Calculations on a neutral P interstitial in Rb2PdP2 [Cmcm] (30-atom cell) with LDA yield a total magnetic moment per cell of 0.998 μ_B and a largest local magnetic moment (spin contribution) of 0.390 μ_B.

With r2SCAN, we obtain for the neutral Vac_Sr defect in strontium germanide (SrGe₂) [R3̄m] (24 atoms per supercell) a mean radial displacement of the defect's first coordination shell (positive outward) of -0.028 Å and a maximum host-atom displacement of 0.111 Å.

With HISS, we obtain for the (100) surface of In3N2P [Imm2] (7.4 Å film) an ionisation energy of 5.95 eV.

With r2SCAN50, we obtain for Br₄RbSTa [C2] a calculated maximum gap around the Fermi energy of 5.611 eV and a calculated electronic gap between occupied and empty levels of 5.611 eV.

With r2SCAN+D3(BJ)-ATM, we obtain for Ba₂AuCu intermetallic [Amm2] a calculated electronic band gap of 0.00 eV.

Calculations on a neutral O vacancy (5-fold site) in Ca2IrO4 [Cmmm] (28-atom cell, from the pure elements) with r2SCAN yield a ΔEf of 4.69 eV.

Calculations on the (100) surface plane of V₇Cr intermetallic [I4/mmm] (4.2 Å thick) with r2SCAN yield a density of states within about 0.2 eV of the Fermi energy of 1.525 states/eV per atom.

With SCAN+rVV10, we obtain for the neutral Vac_O defect (site 3 of 4) in distorted-rutile NbO₂ [I4₁/a] (O-rich case, periodic cell with 48 atoms) (remark: doubtful: it includes the strain energy of another functional's geometry) a ΔEf of 6.51 eV.

With HSE06@PBE, we obtain for zinc cadmium sulfide (Zn₂CdS₃) [Cmc2₁] a calculated electronic band gap of 2.84 eV.

Calculations on the (001) surface of ScSeS [C2/m] (5.0 Å film) with HSE06 yield a conduction band minimum below the vacuum level of 3.64 eV.

With sX-LDA, we obtain for the (010) surface plane of AsGaInSb [Cm] (8.6 Å thick) an ionisation energy of 5.23 eV.

Calculations on HgFeC4N4S4 [I-4] with PBEsol+DMFT yield a largest paramagnetic-state d-shell local moment at long times of 3.550 μ_B and a largest equal-time local magnetic moment of any d shell of 3.618 μ_B.

Calculations on a neutral Zn-on-Cu antisite (site 1 of 2) in Ca2Cu3Zn [Fmmm] (36-atom cell) with PBEsol yield a density of states within about 0.4 eV of the Fermi energy of 0.480 states/eV per atom.

With r2SCAN, we obtain for the (112̄0) surface plane of CoPd₃ intermetallic [R3̄m] (5.4 Å thick) (remark: doubtful: it includes the strain energy of another functional's geometry) a surface energy γ of 1.78 J/m2.

With LDA, we obtain for Zr3Ir [I-42m] a density of states within about 0.4 eV of the Fermi energy of 1.170 states/eV per atom.

With r2SCAN, we obtain for the (010) surface plane of AsGa₃NP [Imm2] (5.5 Å thick) a surface energy γ of 0.89 J/m2.

In experiments on Ga2Te5 (I4/m), the smallest direct gap is 1.36 eV (film, optical absorption corrected for scattering). Calculations on a 2D form of gallium telluride (Ga₂Te₅) [C2/m] (1-layer-thick film) with LDA yield a calculated electronic band gap of 0.86 eV.

With PBEsol, we obtain for the neutral Vac_Se defect in lithium copper indium selenide (LiCuIn₂Se₄) [I4̄2m] (relative to the pure elements, supercell of 32 atoms) a ΔEf of 2.35 eV.

With HSE06, we obtain for W substituting for Mn in Ta2MnSe4 [P-1] (1 in 4) a total magnetic moment per cell of 4.775 μ_B and a largest local magnetic moment (spin contribution) of 4.352 μ_B.

Calculations on the Sb_Ge defect (6-fold site) in calcium magnesium germanide (Ca₃Mg₄Ge₄) [C2/m] (1 out of 12) with optPBE-vdW (remark: doubtful: it includes the strain energy of another functional's geometry) yield a substitutional energy of -0.03 eV.

Calculations on the (101) surface of Mg2TaPt3 [P4/mmm] (11.1 Å film) with MACE-MPA-0 (machine-learned potential) yield a surface energy γ of 1.69 J/m2.

Calculations on the (100) surface plane of Nb₂WMo₈ intermetallic [C2/m] (7.8 Å thick) with HSE06 (remark: doubtful: it includes the strain energy of another functional's geometry) yield a surface energy γ of 3.41 J/m2.

Calculations on the Si_Ga defect in GaIn₃P₂Sb₂ [P1] (1 out of 4) with r2SCAN yield a substitutional energy of 1.27 eV.

Calculations on the (110) surface plane of As₂BRb₃ [C2/c] (13.0 Å thick) with HSE06 yield a surface energy γ of 0.20 J/m2.

With HSE06, we obtain for a sheet of InNbO3 an ionisation energy of 6.10 eV.

Calculations on the (100) surface plane of iridium bismuth sulfide (IrBiS) [Pca2₁] (9.2 Å thick) with HSE06 yield a conduction band minimum below the vacuum level of 4.38 eV.

Calculations on the Nb_Zr defect in ScZr₄ intermetallic [C2/m] (1 out of 24) with MS-B86bl yield a density of states within about 0.4 eV of the Fermi energy of 1.430 states/eV per atom.

Calculations on a 2D form of Re₂SSeTe₂ [P1̄] (thickness of 3 layers) with rVV10 yield a cleavage energy of 0.46 J/m2.

Calculations on the Te_Ni defect in perovskite LaNiO₃ [R3̄c] (doped with 12.5% tellurium) with PBEsol yield a density of states within about 0.4 eV of the Fermi energy of 0.283 states/eV per atom, a near-EF spin polarization of -31.64 %, a total magnetic moment per cell of 4.98 μ_B and a largest local magnetic moment (spin contribution) of 1.136 μ_B.

Calculations on the (100) surface plane of S₅Sc₅Si [C2/m] (11.0 Å thick) with BEEF-vdW yield a workfunction of 4.03 eV.

With r2SCAN, we obtain for the (100) surface plane of CuZn₂Al intermetallic [I4/mmm] (3.8 Å thick) an average distance from each atom to its closest neighbor of 2.532 Å, a slab thickness between the outermost nuclei of 2.220 Å and a min. internuclear distance of 2.506 Å.

Calculations on the neutral Vac_Cd defect in cadmium mercury zinc telluride (Cd₂HgZnTe₄) [Pmm2] (32 atoms per supercell) with r2SCAN yield a mean radial displacement of the defect's first coordination shell (positive outward) of -0.252 Å and a maximum host-atom displacement of 0.297 Å.